First-principles data

When MgTiN₂ (R-3m) is calculated with r2SCAN meta-GGA, the volume per atom is 10 Å3/atom. Experiment gives Cd4SiSe6 (Cc) a volume of 25.83 Å³/atom (diffraction). When Cd₄SiSe₆ (Cc) is calculated with r2SCAN+rVV10, the volume per atom is 26 Å3/atom. We ran r2SCAN+rVV10 on Sb₂AsSe₂ (C2/m) and found that its volume per atom is 32 Å3/atom. When Tm₂MgTiO₆ (P2₁/c) is calculated with r2SCAN meta-GGA, the volume per atom is 11 Å3/atom. We ran r2SCAN+rVV10 on Sc₄SiTe₃ (R-3m) and found that its volume per atom is 24 Å3/atom. When HfZr5C6 (C2/m) is calculated with revTPSS, the volume per atom is 13 Å3/atom. When Sr₃Ga₅ (P6₃/mmc) is calculated with r2SCAN meta-GGA, the volume per atom is 25 Å3/atom. When Th₃As₄ (I-43d) is calculated with r2SCAN+rVV10, the volume per atom is 25 Å3/atom. When Y7Cu16TiO32 (P1) is calculated with r2SCAN+U, the volume per atom is 11 Å3/atom. When K3YF6 (P21/c) is calculated with r2SCAN meta-GGA, the volume per atom is 18 Å3/atom. When rock salt-derived Mg₂NbN₃ (C2/m) is calculated with r2SCAN meta-GGA, the volume per atom is 10 Å3/atom. When Cs2Se (Pnma) is calculated with r2SCAN+rVV10, the volume per atom is 43 Å3/atom. When Li₃Mn(IO₃)₆ (P-1) is calculated with r2SCAN meta-GGA, the volume per atom is 14 Å3/atom. When ZrNiGa (P-62m) is calculated with DFT (PBEsol), the volume per atom is 15 Å3/atom. We ran r2SCAN meta-GGA on MnFeAl₁₂ (Amm2) and found that its volume per atom is 15 Å3/atom. We ran r2SCAN meta-GGA on HgZnSi₂As₄ (I-4) and found that its volume per atom is 23 Å3/atom. We ran r2SCAN+rVV10 on Ni₈Si₂As (C2/m) and found that its volume per atom is 11 Å3/atom. When Ti₃MnB₄ (Pmmm) is calculated with r2SCAN meta-GGA, the volume per atom is 10 Å3/atom. We ran r2SCAN meta-GGA on Ta₂GaC MAX phase (P6₃/mmc) (NSP calculation) and found that its volume per atom is 14 Å3/atom. When YSF (P63/mmc) is measured, the volume is 19.75 Å³/atom (diffraction). We ran r2SCAN meta-GGA on alpha-YSF and found that its volume per atom is 16 Å3/atom. When GaAl₄Sb₅ (Imm2) is calculated with r2SCAN+rVV10, the volume per atom is 29 Å3/atom. We ran HSE06 hybrid DFT on Zr3TiO8 (P-1) and found that its volume per atom is 11 Å3/atom. We ran r2SCAN meta-GGA on Ag2ZnGeTe4 (I-4) and found that its volume per atom is 31 Å3/atom. When RhPd₅ (P4/mmm) is calculated with r2SCAN+rVV10, the volume per atom is 15 Å3/atom.